{"compound": "Al2S3", "space_group": "I4_1/amd, No. 141", "method": "HSE06", "cell volume per atom [Å^3/atom]": 19}
{"compound": "tetragonal LiMnO2", "experiment": "volume 9.22 Å³/atom (diffraction)", "method": "r2SCAN", "cell volume per atom [Å^3/atom]": 9}
{"compound": "CaSc2Te4", "space_group": "P2/m", "method": "r2SCAN+rVV10", "cell volume per atom [Å^3/atom]": 31}
{"compound": "Ni19Ge12", "space_group": "C2, No. 5", "method": "r2SCAN", "cell volume per atom [Å^3/atom]": 12}
{"compound": "AgZn2GaS4", "space_group": "Pmn2_1, No. 31", "method": "r2SCAN", "cell volume per atom [Å^3/atom]": 21}
{"compound": "Zr2TiC3", "space_group": "P-3m1, No. 164", "method": "r2SCAN", "cell volume per atom [Å^3/atom]": 12}
{"compound": "Ba2Ag2ThSe5", "space_group": "C2/m, No. 12", "method": "r2SCAN+rVV10", "cell volume per atom [Å^3/atom]": 29}
{"compound": "wurtzite AlN", "space_group": "P63mc", "experiment": "volume 10.43 Å³/atom (diffraction)", "method": "HSE06+D3", "cell volume per atom [Å^3/atom]": 10}
{"compound": "Ag2CuAsTe4", "space_group": "I-42m", "method": "r2SCAN+rVV10", "cell volume per atom [Å^3/atom]": 29}
{"compound": "ordered Hf0.25Ti0.75C", "space_group": "R-3m, No. 166", "method": "r2SCAN", "cell volume per atom [Å^3/atom]": 11}
{"compound": "MoTeS", "space_group": "P-3m1, No. 164", "method": "r2SCAN+D4", "cell volume per atom [Å^3/atom]": 22}
{"compound": "Cu2HgSiTeS3", "space_group": "Cm, No. 8", "method": "r2SCAN+rVV10", "cell volume per atom [Å^3/atom]": 21}
{"compound": "LiTi4O8", "space_group": "Cm, No. 8", "method": "r2SCAN", "cell volume per atom [Å^3/atom]": 11}
{"compound": "Na5Pd2Tl5", "space_group": "R-3m, No. 166", "method": "r2SCAN", "cell volume per atom [Å^3/atom]": 24}
{"compound": "V3Rh2", "space_group": "I4/mmm", "method": "r2SCAN", "cell volume per atom [Å^3/atom]": 14}
{"compound": "Ruddlesden-Popper Ba2PbO4", "space_group": "I4/mmm, No. 139", "experiment": "volume 17.44 Å³/atom (diffraction)", "method": "r2SCAN", "cell volume per atom [Å^3/atom]": 18}
{"compound": "CsPrMnTe3", "space_group": "Cmcm, No. 63", "method": "r2SCAN+rVV10", "cell volume per atom [Å^3/atom]": 38}
{"compound": "HfCoGa5", "space_group": "P4/mmm, No. 123", "method": "r2SCAN", "cell volume per atom [Å^3/atom]": 16}
{"compound": "AgBiO3", "space_group": "R-3", "experiment": "volume 14.81 Å³/atom (diffraction)", "method": "r2SCANh", "cell volume per atom [Å^3/atom]": 15}
{"compound": "Ti9SnO20", "space_group": "C2/m, No. 12", "method": "r2SCAN", "cell volume per atom [Å^3/atom]": 11}
{"compound": "Hf3N2", "space_group": "P-3m1, No. 164", "system": "spin-restricted", "method": "r2SCAN", "cell volume per atom [Å^3/atom]": 14}
{"compound": "ZrVP", "space_group": "Pnma", "experiment": "volume 15.39 Å³/atom (diffraction)", "method": "r2SCAN", "cell volume per atom [Å^3/atom]": 15}
{"compound": "D-type Er2Si2O7", "experiment": "volume 12.69 Å³/atom (diffraction)", "method": "r2SCAN+rVV10", "cell volume per atom [Å^3/atom]": 12}
{"compound": "Cu2MgGeTe4", "space_group": "I-42m", "method": "r2SCANh", "cell volume per atom [Å^3/atom]": 28}